formula; symmetry; system; method; result; measured
EuSe2; I4/mcm; -; vdW-DF2; net magnetization 2.32 μ_B/atom; saturation moment per atom = 2.333 μB (tetragonal, single crystal, in a saturating field, 2 K, isothermal magnetisation)
ytterbium iron oxide YbFe2O4; R-3m; -; r2SCAN+rVV10; cell volume per atom 12.1 Å^3/atom; volume = 12.33 Å³/atom (diffraction)
CsCl-type CsAu; Pm-3m; on the r2SCAN structure; HLE17; calculated smallest direct gap 1.96 eV; -
beta-PbO2; P42/mnm; -; rVV10; formation enthalpy -0.95 eV per atom; formation enthalpy = -277.4 kJ/mol (tetragonal, 298 K)
hcp lutetium; -; -; r2SCANh; bulk modulus B 50 GPa; bulk modulus = 47.6 GPa (hcp, 300 K)
cubic BaTiO3; Pm-3m; -; vdW-DF-cx; bulk modulus B 178 GPa; bulk modulus = 200 GPa (cubic perovskite)
ScSI; Pmmn; on the r2SCAN+rVV10 structure; G₀W₀@r2SCAN, plus r2SCAN's shift by spin-orbit coupling; calculated electronic band gap 3.22 eV; -
Heusler SnTiPd2; -; -; LAK; cell volume per atom 17.4 Å^3/atom; -
cubic zinc selenide; -; -; vdW-DF2; "second-order elastic constant C33 66.5 GPa; second-order elastic constant C44 31.8 GPa; second-order elastic constant C66 31.8 GPa"; C44 = 40.7 GPa (cubic, single crystal, 298 K)
NbFeSb; F-43m; -; HSE06; calculated electronic band gap 1.26 eV; band gap = 0.51 eV (at an unstated temperature, from high-temperature transport measurements)
kagome-staircase nickel orthovanadate; -; -; HSEsol; cell volume per atom 10.3 Å^3/atom; volume = 10.65 Å³/atom (diffraction)
face-centered cubic nickel; -; -; revTPSS; net magnetization 0.66 μ_B/atom; saturation moment per atom = 0.6 μB (bulk value)